DFT results

[r2SCAN meta-GGA] orthorhombic Cd1 Pb1 Se4 Sn2 (Pmmm), shear strain of +3.38% between the [100] and [010] directions: average nearest-neighbor distance = 2.926 Å, shortest Sn–neighbor distance in the first coordination shell = 2.944 Å, maximum distance from Sn to its first-shell neighbors = 3.021 Å
[PET-OMat-S (machine-learned potential)] orthorhombic Al2 In1 N1 P2 (Imm2), pressurized to 8 GPa: volume = 17.3 Å3/atom
[HSE06+D3(BJ)] trigonal Mo3 S4 Se4 Ta1 (P3m1): theoretical band-gap energy = 0.00 eV
[SCAN+rVV10] tetragonal ordered AlP0.25As0.5Sb0.25 (P-42m): volume = 23.6 Å3/atom
[DFT (PBEsol)] monoclinic As1 Bi1 Sb2 Sc4 (P2/m): volume = 23.7 Å3/atom
[DFT-LDA] hexagonal Pb1 Te1 (P63/mmc), -0.8% [11-20] uniaxial strain (remark: doubtful: the smearing may have much effect on the result): lowest Γ-point phonon frequency excluding acoustic modes (imaginary reported as negative) = 44.85 cm^-1
[DFT (PBEsol)] tetragonal Hg1 O4 W1 (I41/a): volume = 12.9 Å3/atom; vs experiment: Hg1 O4 W1 (C2/c): volume = 13.47 Å³/atom (295 K, diffraction)
[r2SCAN meta-GGA] cubic ordered Cd2Sn0.5Si0.5O4 (F-43m): volume = 12.8 Å3/atom
[r2SCAN meta-GGA] rhombohedral Cu1 Ga1 O6 W2 (R3), ε_biax = -0.8% in the (0001) plane: strain perpendicular to the (0001) plane = 0.708 %
[r2SCAN meta-GGA] monoclinic ordered Hf0.5Ti0.5O2 (P2/c): lowest Γ-point phonon frequency excluding acoustic modes (imaginary reported as negative) = 108.5 cm^-1, direction-averaged lattice contribution to the thermal conductivity at 300 K = 7.200 W/(m K), isotopically pure lattice thermal conductivity κ_pure at 300 K, averaged over x, y and z = 7.217 W/(m K)
[rVV10] trigonal Mg2 S2 Sc2 Se3 (P-3m1), at the lattice parameters of Mg2Ga2S2Se3: lowest Γ-point phonon frequency excluding acoustic modes (imaginary reported as negative) = -34.30 cm^-1
[DFT (PBEsol)] CaScZn4 (Pmmm), -2% biaxial strain in the (001) plane: D(E) averaged from about 0.2 eV below to about 0.2 eV above EF = 0.568 states/eV per atom, strain energy = 6.210 meV atom⁻¹, mean in-plane stress (negative in compression) = -2.763 GPa
[AM05] orthorhombic Al1 Nb3 Ru4 (Cmmm) (remark: doubtful: it includes the strain energy of another functional's geometry): formation energy per atom = -0.34 eV per atom
[DFT (PBEsol)] trigonal Ti1 Y1 Zr1 (P3m1), at the lattice parameters of YScZr: lowest Γ-point phonon frequency excluding acoustic modes (imaginary reported as negative) = 50.86 cm^-1
[DFT (PBEsol)] rhombohedral As4 Hg1 In4 S1 (R3m): lowest Γ-point phonon frequency excluding acoustic modes (imaginary reported as negative) = 22.48 cm^-1
[DFT (PBEsol)] triclinic Li2 S3 Se1 Sn1 Zn1 (P1): lowest Γ-point phonon frequency excluding acoustic modes (imaginary reported as negative) = 80.10 cm^-1, direction-averaged optical dielectric constant = 5.534, zero-frequency electronic refractive index (directional average) = 2.352
[r2SCAN+rVV10] MgO (R3m): volume = 11.8 Å3/atom; vs experiment: MgO (Fm-3m): volume = 9.44 Å³/atom (diffraction)
[vdW-DF2] Ba2Mg (I4/mmm), on the lattice of Ba2Al: theoretical band-gap energy = 0.00 eV
[Stillinger-Weber (force field)] trigonal ordered Hg0.25Zn0.75Se0.25Te0.75 (P3m1): c44 = 20.01 GPa, Poisson's ratio νH in the Hill approximation = 0.336, aggregate compressional wave velocity VP = 3.569 km/s, polycrystalline transverse sound velocity = 1.774 km/s, elastic Debye temperature θD = 195.1 K
[HSE06 hybrid DFT] rhombohedral Hf1 La1 Na1 O6 Sn1 (R3): theoretical band-gap energy = 5.99 eV
[DFT (PBEsol)] tetragonal Bi1 Ga2 Rh4 Sb1 Ta4 (I-4) (remark: without LO-TO splitting): highest Γ-point phonon frequency = 242 cm^-1
[r2SCAN meta-GGA] trigonal Cu1 Hg1 Se2 (P3m1): D(E) averaged from about 0.2 eV below to about 0.2 eV above EF = 0.585 states/eV per atom
[DFT (PBEsol)] Ag2CdI4 (I-42m), -2.4% biaxial strain in the (100) plane: εs = 6.9
[DFT (PBEsol)] SrYIn4 (I-4m2): lowest Γ-point phonon frequency excluding acoustic modes (imaginary reported as negative) = -45.22 cm^-1
[HSE06 hybrid DFT] BaSr3O3 (R3m): formation energy per atom = -2.16 eV per atom
[r2SCAN meta-GGA] cubic Ge1 O6 Sr2 Ti1 (Fm-3m) (remark: without LO-TO splitting): highest Γ-point phonon frequency = 827 cm^-1
[r2SCAN+D3(BJ)-ATM] trigonal Li3 Lu2 Sc1 Te6 (P-31m): effective mass of electrons = 0.53 m0
[PET-MAD-S 1.6 (machine-learned potential)] triclinic Cu1 Hg1 Na1 S1 Se3 Sn1 (P1): formation energy per atom = -0.54 eV per atom
[HSE06 hybrid DFT] monoclinic H1 Na1 Te1 (P21/m): theoretical band-gap energy = 2.95 eV
[DFT (PBEsol)] CaGaAlSe2S2 (P21), +1.6% biaxial strain in the (010) plane, other dimensions held: lowest Γ-point phonon frequency excluding acoustic modes (imaginary reported as negative) = 21.67 cm^-1
[PBEsol+DMFT] trigonal C1 N1 Ti2 (P-3m1): largest long-lived d-shell local moment in the paramagnetic state = 0.095 μ_B, maximum instantaneous local moment of a d shell = 1.500 μ_B, quasi-particle mass in units of the bare band mass = 1.142
[HSE06 hybrid DFT] tetragonal Au1 I1 Rb2 (P4/mmm): theoretical density = 5.015 g/cc, average nearest-neighbor distance = 3.746 Å, a = 4.347 Å, cell parameter along the c axis = 8.671 Å, average distance from the I site to its 8 nearest neighbors = 3.792 Å